Simulation summary

At the PET-OMat-S (machine-learned potential) level, Ga₂AlAsSb₂ [I-4m2] (remark: without LO-TO splitting) shows a highest-frequency Γ mode without LO–TO splitting of 228 1/cm.

Experiment gives Ba3P2O8 (R-3m) a highest zone-centre phonon of 1043 cm⁻¹ (powder, Raman). At the PBEsol level, Ba₃P₂O₈ [R-3m] (remark: without LO-TO splitting) shows a highest-frequency Γ mode without LO–TO splitting of 1021 1/cm.

Experiment gives unstrained CuWO4 (P-1) a highest zone-centre phonon of 906 cm⁻¹ (single crystal, Raman scattering). At the HSE06 level, monoclinic wolframite-type cupric tungstate [P2/c] (+3% (010) biaxial strain, out-of-plane dimension fixed) (remark: not the ground state; without LO-TO splitting) shows a highest-frequency Γ mode without LO–TO splitting of 943 1/cm.

According to AM05, YPd₂Sn [Fm-3m] (remark: without LO-TO splitting) has a highest-frequency Γ mode without LO–TO splitting of 175 1/cm.

According to r2SCAN, Ta₃ZrW₂ [P4/mmm] (remark: without LO-TO splitting) has a highest-frequency Γ mode without LO–TO splitting of 185 1/cm.

According to PBEsol, Pt₄Ag [R-3m] (remark: without LO-TO splitting) has a highest-frequency Γ mode without LO–TO splitting of 185 1/cm.

According to r2SCAN, Sr₂SnTe₃Se [Ama2] (remark: without LO-TO splitting) has a highest-frequency Γ mode without LO–TO splitting of 208 1/cm.

According to r2SCAN, HfZr₂Pt₃Ga₃ [Amm2] (remark: without LO-TO splitting) has a highest-frequency Γ mode without LO–TO splitting of 218 1/cm.

According to PBEsol, LaYNiCu [Amm2] (remark: without LO-TO splitting) has a highest-frequency Γ mode without LO–TO splitting of 164 1/cm.

At the PBEsol level, BeLiVO4 [I-4] (+1.5% biaxial strain in the (100) plane) (remark: without LO-TO splitting) shows a highest-frequency Γ mode without LO–TO splitting of 872 1/cm.

At the r2SCAN level, NbW [Fd-3m] (remark: without LO-TO splitting) shows a highest-frequency Γ mode without LO–TO splitting of 252 1/cm.

According to optPBE-vdW, SrAuSi [P-6m2] (remark: without LO-TO splitting) has a highest-frequency Γ mode without LO–TO splitting of 263 1/cm.

At the PBEsol level, ordered PtAl₀.₂₅Ga₀.₇₅Ge [P-43m] (-1% axial strain in the [001] direction) (remark: without LO-TO splitting) shows a highest-frequency Γ mode without LO–TO splitting of 280 1/cm.

At the r2SCAN level, CsRbLiInH₆ [P3m1] (-1.6% equibiaxial strain in (0001)) (remark: without LO-TO splitting) shows a highest-frequency Γ mode without LO–TO splitting of 1385 1/cm.

According to r2SCAN+D3(BJ), ZrTeS₄ [P2/m] (remark: without LO-TO splitting) has a highest-frequency Γ mode without LO–TO splitting of 319 1/cm.

According to r2SCAN, Zr6HfAl [P-6m2] (remark: without LO-TO splitting) has a highest-frequency Γ mode without LO–TO splitting of 239 1/cm.